First-principles data

Experimentally, CsMnF4 (P4/nmm) has a volume of 16.66 Å³/atom (diffraction). CsMnF4 in P4/mbm, no. 127 was studied in GGA-PBE, where its volume per atom equals 18.0 Å³ per atom.
LaPt3 in Pm-3m was studied in r²SCAN, where its formation enthalpy equals -0.88 eV per atom.
Al3CrO6 in Cmc21, no. 36 was studied in r²SCAN+U, where its magnetization M equals 0.00 μ_B/atom.
Within r²SCAN, CsCuHfS3 in Cmcm, no. 63 is found to have a formation enthalpy of -1.50 eV per atom.